First-principles data

LAK predicts that zircon-type TbVO4 has a unit-cell edge length a of 7.188 angstrom and a unit-cell edge length c of 6.355 angstrom. Experiment gives it a = 7.15, c = 6.31 Å (diffraction).